First-principles data

We ran r2SCAN on ZrNbO4 [Pmmn] and found that its density ρ is 6.279 g/cm3, its mean distance to the closest neighbouring atom is 2.051 angstrom, its unit-cell edge length a is 3.569 angstrom, its lattice parameter b is 3.575 angstrom, its length of lattice vector c is 10.28 angstrom and its mean Nb-site bond distance (CN = 4) is 2.037 angstrom.
When MgPbF6 [P4/mmm] is calculated with PBE+D3(BJ), the density ρ is 3.920 g/cm3, the mean distance to the closest neighbouring atom is 2.081 angstrom, the unit-cell edge length a is 4.218 angstrom, the length of lattice vector c is 8.225 angstrom and the mean Mg-site bond distance (CN = 6) is 2.089 angstrom.
We ran PBEsol on GaAl2Sb3 [Imm2] and found that its density ρ is 4.652 g/cm3, its mean distance to the closest neighbouring atom is 2.656 angstrom, its unit-cell edge length a is 4.352 angstrom, its lattice parameter b is 13.05 angstrom, its length of lattice vector c is 6.147 angstrom and its mean Sb-site bond distance (CN = 4) is 2.664 angstrom.
When Mn3Co3S8 [R-3m] is calculated with PBE, the density ρ is 4.574 g/cm3, the mean distance to the closest neighbouring atom is 2.202 angstrom, the unit-cell edge length a is 6.725 angstrom, the length of lattice vector c is 16.63 angstrom and the mean S-site bond distance (CN = 4) is 2.291 angstrom.
We ran PBE on Li2CoTiO4 [P-1] and found that its density ρ is 4.265 g/cm3, its mean distance to the closest neighbouring atom is 1.977 angstrom, its unit-cell edge length a is 5.076 angstrom, its lattice parameter b is 5.825 angstrom and its length of lattice vector c is 5.916 angstrom.
We ran PBEsol on Bi3AlO6 [R3] and found that its density ρ is 8.905 g/cm3, its mean distance to the closest neighbouring atom is 2.060 angstrom, its unit-cell edge length a is 5.778 angstrom, its length of lattice vector c is 14.51 angstrom and its mean Bi-site bond distance (CN = 6) is 2.388 angstrom.
When TiTa2NbO8 [C2/m] is calculated with PBE, the density ρ is 7.436 g/cm3, the mean distance to the closest neighbouring atom is 2.031 angstrom, the unit-cell edge length a is 9.730 angstrom, the lattice parameter b is 5.957 angstrom, the length of lattice vector c is 4.860 angstrom and the interaxial angle β in the conventional cell is 90.61 degrees.
We ran PBE on Zr3MoSi4 [Pm] and found that its density ρ is 5.957 g/cm3, its mean distance to the closest neighbouring atom is 2.567 angstrom, its unit-cell edge length a is 5.217 angstrom, its lattice parameter b is 3.785 angstrom, its length of lattice vector c is 6.805 angstrom and its interaxial angle β in the conventional cell is 91.23 degrees.
When InAgO [Cmme] is calculated with PBEsol, the density ρ is 7.364 g/cm3, the mean distance to the closest neighbouring atom is 2.151 angstrom, the unit-cell edge length a is 6.763 angstrom, the lattice parameter b is 8.676 angstrom, the length of lattice vector c is 3.669 angstrom and the mean Ag-site bond distance (CN = 2) is 2.103 angstrom.
We ran PBE on LaPb2TaO6 [P4/mmm] and found that its density ρ is 8.329 g/cm3, its mean distance to the closest neighbouring atom is 2.263 angstrom, its unit-cell edge length a is 4.363 angstrom, its length of lattice vector c is 8.694 angstrom and its mean La-site bond distance (CN = 6) is 2.265 angstrom.
We ran r²SCAN+rVV10 on SnBiSbS4 [R3m] and found that its density ρ is 5.516 g/cm3, its mean distance to the closest neighbouring atom is 2.625 angstrom, its unit-cell edge length a is 3.623 angstrom, its length of lattice vector c is 45.89 angstrom and its mean S-site bond distance (CN = 6) is 3.092 angstrom.
When CaAg [Cmcm] is calculated with PBEsol, the density ρ is 4.765 g/cm3, the mean distance to the closest neighbouring atom is 2.985 angstrom, the unit-cell edge length a is 3.964 angstrom, the lattice parameter b is 11.23 angstrom, the length of lattice vector c is 4.630 angstrom and the mean Ag-site bond distance (CN = 2) is 2.842 angstrom. Measurements on it find a = 4.058, b = 11.457, c = 4.654 Å (diffraction, on the paper's own axes).